First-principles data

At the GGA-PBEsol level, the rhombohedral GaLaO₃ (112̄0) surface (8.3 Å thin film) shows an ionization energy of 6.24 eV.

At the PBE+D3(BJ) level, the tetragonal Cd₃SeTe₂ (1 0 0) surface (I4̄m2, no. 119) (6.7 Å thin film) shows an ionization energy of 5.25 eV.

At the LAK level, the tetragonal Pb₂SSe (1 1 0) surface (P4/mmm, no. 123) (12.0 Å thin film) shows an ionization energy of 4.51 eV.

According to HSE06@PBE, the orthorhombic HfY₂O₅ (0 0 1) surface (Cmcm, no. 63) (5.4 Å thin film) has an ionization energy of 5.26 eV.

According to HSE06@PBE, the (100) surface of α-MgH2 (P42/mnm) (13.5 Å film) has an ionization energy of 6.86 eV.

At the PBE+D3 level, an ultrathin sheet of monoclinic GaIn₂Se₂S (Cm, no. 8) (1L) (remark: doubtful) shows an ionization energy of 5.82 eV.

According to r2SCAN meta-GGA, the (11-20) surface of Al3As2Sb (P3m1) (6.2 Å film) has an ionization energy of 5.36 eV.

According to DFT-LDA, an ultrathin sheet of hexagonal InS (P6₃/mmc, no. 194) (layer count 2) has an ionization energy of 6.26 eV.

According to HSE06 hybrid DFT, the (11-20) surface of InAlPAs (R3m) (8.1 Å film) has an ionization energy of 5.71 eV.

According to HSE06@PBE, the cubic Cs₂GeCl₆ (1 1 1) surface (Fm3̄m, no. 225) (22.8 Å thin film) has an ionization energy of 7.49 eV.

According to LAK, the 3C-GaP (1 1 0) surface (5.8 Å thin film) has an ionization energy of 5.77 eV. In experiments on it, the ionisation energy is 5.98 eV (single crystal, (110) face, 1x1 surface).

At the rSCAN level, the (11-20) surface of wurtzite HgS (P63mc) (6.2 Å film) (remark: doubtful: the cells may differ in a second way, such as a distortion that only some of them made, so their differences needn't come from the stated change) shows an ionization energy of 5.99 eV. Measurements on HgS (phase not stated) find an ionisation energy of 5.9 eV (photoelectric threshold).

According to HSE06 hybrid DFT, a neutral vacancy on the Te sublattice (site 5 of 6) in a sheet of BiSb₃Te₆ (periodic cell with 20 atoms) (remark: doubtful: the run may have ended in a false, metastable or unconverged electronic or spin state) has an ionization energy of 4.93 eV.

According to WC, the rhombohedral AlGaO₃ (0001) surface (R3̄, no. 148) (8.9 Å thin film) has an ionization energy of 6.58 eV.

According to revPBE, the (001) surface of TlI (Fm-3m) (14.2 Å film) has an ionization energy of 5.43 eV. Measurements on TlI (Cmcm) find an ionisation energy of 5.6 eV (p-type).

According to HSE06 hybrid DFT, a (1 0 0)-oriented surface of rutile (TiO₂) (11.5 Å thin film) has an ionization energy of 8.67 eV. Experimentally, TiO2 (P42/mnm) has an ionisation energy of 7.36 eV (single crystal, (001) face, photoelectron spectroscopy).

According to HSE06@PBE, the monoclinic Te₈S (1 0 0) surface (C2, no. 5) (11.0 Å thin film) (remark: doubtful: the k-points may have missed a band edge, or a crossing of bands) has an ionization energy of 5.01 eV.

According to r2SCAN meta-GGA, an ultrathin sheet of Bi₅SbTe₉ has an ionization energy of 5.45 eV.

According to TPSS, the monoclinic BiSbSeTe₂ (0 1 0) surface (Cm, no. 8) (4.3 Å thin film) has an ionization energy of 4.80 eV.

At the DFT-LDA level, the rhombohedral LuNaS₂ (112̄0) surface (R3̄m, no. 166) (7.6 Å thin film) shows an ionization energy of 5.30 eV.

According to DFT-LDA, a sheet of AuAlSe2 (Pmn21) (1 layer) (remark: doubtful) has an ionization energy of 5.49 eV.

According to HSE06+D3(BJ)-ATM, the orthorhombic PtHfS₂Se₂ (1 1 0) surface (Imm2, no. 44) (5.3 Å thin film) has an ionization energy of 6.07 eV.

At the GGA-PBE level, the (100) surface of MgZnHgTe3 (Imm2) (8.9 Å film) shows an ionization energy of 5.19 eV.

At the LAK level, the (100) surface of rutile GeO2 (P42/mnm) (11.1 Å film) shows an ionization energy of 8.89 eV.

According to revTPSS, the CaCl2-type CaBr₂ (0 0 1) surface (10.8 Å thin film) has an ionization energy of 6.52 eV.

According to GGA-PBEsol, the hexagonal SnNaN (112̄0) surface (P6₃mc, no. 186) (8.3 Å thin film) has an ionization energy of 3.46 eV.

At the r2SCAN meta-GGA level, the cubic LiH (0 0 1) surface (Fm3̄m, no. 225) (10.1 Å thin film) shows an ionization energy of 4.30 eV.

At the DFT-LDA level, a sheet of 3R-WS2 (R3m) (5 layers) (remark: doubtful) shows an ionization energy of 5.37 eV. In experiments on WS2 (R3m), the ionisation energy is 5.74 eV (film, 1 layer).

According to HSE06@PBE, the (110) surface of Cs2RbI3 (I4/mmm) (7.5 Å film) has an ionization energy of 6.15 eV.

At the PBE+D3(BJ) level, an ultrathin sheet of trigonal Ga₂SeS (P3m1, no. 156) (1L) (remark: doubtful) shows an ionization energy of 6.21 eV.

According to GGA-PBE, the (110) surface of Pb2TeS (P4/mmm) (12.6 Å film) has an ionization energy of 4.54 eV.

According to PBE0@PBE, the tetragonal SnSi₂Ge₃ (1 0 0) surface (I4̄m2, no. 119) (hydrogen-terminated film, 4.0 Å thick) has an ionization energy of 5.41 eV.